compound & symmetry & system & theory & remark & result & measured \\
\hline
PZT 50/50 (Pb$_{2}$ZrTiO$_{6}$) & P4mm & - & revPBE & - & calculated direct gap E$_{g}$,dir 2.962 eV & - \\
VTa$_{4}$N$_{5}$ & I4/m & - & PBEsol & - & net spin moment 0.13 μB/atom & - \\
rutile hafnium oxide & - & +3% biaxial strain in the (001) plane & PBE & without LO-TO splitting & highest Γ-point phonon frequency 718 cm⁻¹ & unstrained HfO2 (P21/c): highest zone-centre phonon 773 cm⁻¹ (Raman scattering) \\
Ga$_{2}$CaP$_{2}$ & P6$_{3}$/mmc & at 3 GPa & r2SCAN & - & lowest optical-branch frequency at the BZ center (negative for an imaginary mode) 61.81 cm⁻¹ & - \\
Mg$_{2}$SbTe$_{2}$ & P6$_{3}$/mmc & - & PBE+D3(BJ) & doubtful & density of electronic states g(E) within roughly 0.2 eV on either side of the Fermi level 0.829 states/eV per atom & - \\
macedonite (lead titanate) & - & - & WC & - & heat of formation -2.57 eV per atom & formation enthalpy -1198.7 kJ/mol (macedonite, 298.15 K) \\
bismuth ferrite (BiFeO$_{3}$) & R3m & - & r2SCAN & doubtful: it includes the strain energy of another functional's geometry & energy relative to the R3c phase 41.55 meV per atom & - \\
BiLa$_{4}$Sb$_{3}$ & Pm$\bar{3}$m & -2.25% uniaxial strain along [001] & PBE & - & cell volume per atom 34.9 A^3/atom & - \\
YScInN3 & Cmmm & - & WC & doubtful: it includes the strain energy of another functional's geometry & energy relative to the ordered I4mm structure 14.48 meV per atom & - \\
Heusler InAu$_{2}$Tm & Fm$\bar{3}$m & - & r2SCAN & - & cell volume per atom 21.0 A^3/atom & volume 20.14 Å³/atom (diffraction) \\
ScAlO3 & R32 & R3 order with 43% unlike pairs & PBE & - & cell volume per atom 10.3 A^3/atom & ScAlO3 (Pnma): volume 9.30 Å³/atom (293 K, diffraction) \\
zinc-blende ZnSe & F$\bar{4}$3m & +2% uniaxial strain along [111] & Stillinger-Weber (force field) & - & cell volume per atom 23.0 A^3/atom & unstrained ZnSe (F-43m): volume 22.76 Å³/atom (diffraction) \\